First-principles data

DFT-r2SCAN gives Fe3AlO6 in Ima2, orthorhombic a V/N of 10.4 Å³ per atom.

DFT-r2SCAN predicts that Cu2CoO3 in Cmc2_1, orthorhombic has a V/N of 11.2 Å³ per atom. Measurements on Cu2CoO3 (Pmmn) find a volume of 9.98 Å³/atom (diffraction).

DFT-PBE predicts that Zr2Os2Si in C2/c, monoclinic has a V/N of 18.2 Å³ per atom.

DFT-r2SCAN predicts that VCrReMn in P4/nmm, tetragonal has a V/N of 13.4 Å³ per atom.

DFT-HSE06 gives SrAgSb in P6_3/mmc, hexagonal a V/N of 28.7 Å³ per atom. Experimentally, it has a volume of 27.93 Å³/atom (diffraction).

DFT-PBE gives ordered Cs0.5K0.5PtTe2 in Cm, monoclinic a V/N of 36.2 Å³ per atom.

r2SCAN+rVV10 gives Au2Sc3F15 in P-1 a V/N of 15.4 Å³ per atom.

DFT-r2SCAN predicts that Na3Cr4O8 in R-3m, rhombohedral has a V/N of 10.7 Å³ per atom.

DFT-r2SCAN gives Lu4Ni3 in I-43d, cubic a V/N of 19.9 Å³ per atom.

r2SCAN+rVV10 predicts that ordered AgTa0.4Nb0.6S2 in R3m, rhombohedral has a V/N of 17.9 Å³ per atom.

DFT-r2SCAN predicts that Zr2MnOs in Fm-3m, cubic has a V/N of 18.0 Å³ per atom.

DFT-r2SCAN predicts that Li2RhH6 in Fm-3m has a V/N of 7.3 Å³ per atom.

DFT-r2SCAN gives Ti3RuH8 in Pm-3m, cubic a V/N of 7.0 Å³ per atom.

DFT-PBE gives MgTaS3 in Cmcm, orthorhombic a V/N of 17.6 Å³ per atom.

DFT-PBE predicts that Cs2CuVS4 in Fddd, orthorhombic (non-spin-polarized) has a V/N of 30.8 Å³ per atom.

DFT-r2SCAN gives Ca3Ni4Ga4 in I-43m, cubic a V/N of 17.9 Å³ per atom.

DFT-r2SCAN gives Mn2WAl in Fm-3m, cubic a V/N of 14.3 Å³ per atom.

HSE06+D3 gives Cu3Be2I7 in C2, monoclinic (non-spin-polarized) a V/N of 27.5 Å³ per atom.

r2SCAN+U gives Cu2FeVO4 in P-1, triclinic a V/N of 11.3 Å³ per atom.

DFT-r2SCAN gives La3S3Cl in R3c, rhombohedral a V/N of 24.9 Å³ per atom.

r2SCAN+D3 gives Ir2TeI4 in Cm, monoclinic a V/N of 31.0 Å³ per atom.

DFT-r2SCAN gives ScNiAs in P-62m, hexagonal a V/N of 15.2 Å³ per atom.

DFT-r2SCAN gives SrIn2P2 in P63/mmc a V/N of 26.4 Å³ per atom. When SrIn2P2 (P63/mmc) is measured, the volume is 25.86 Å³/atom (90 K, diffraction).

DFT-r2SCAN predicts that trisodium phosphate (Na3PO4) in P-43n, cubic has a V/N of 12.8 Å³ per atom.

r2SCAN+U predicts that cobalt pyroarsenate (Co2As2O7) in Amm2, orthorhombic has a V/N of 13.4 Å³ per atom. Experiment gives Co2As2O7 (P-1) a volume of 11.81 Å³/atom (295 K, diffraction).

r2SCAN+U gives MgNiTc2O6 in R3, rhombohedral a V/N of 10.5 Å³ per atom.

DFT-PBE gives HfWSiO7 in P6_3mc, hexagonal a V/N of 19.8 Å³ per atom.

DFT-r2SCAN predicts that Cs3Bi in Fm-3m has a V/N of 51.4 Å³ per atom.

HSEsol gives KAu3S2 in R-3m, rhombohedral a V/N of 29.7 Å³ per atom.

DFT-r2SCAN gives Ca2Ni3Ga in R-3m, rhombohedral a V/N of 16.1 Å³ per atom.

DFT-r2SCAN predicts that Rh2F13 in P-1, triclinic has a V/N of 14.3 Å³ per atom.

DFT-r2SCAN gives SrRhF7 in P-1, triclinic a V/N of 15.2 Å³ per atom.